IrSn2 (Fm-3m), (001)-plane biaxial strain: +0.8% by PET-MAD-S 1.6 (machine-learned potential) → average volume per atom 21.7 Å³ per atom; vs expt.: unstrained IrSn2 (Fm-3m): volume = 21.22 Å³/atom (diffraction)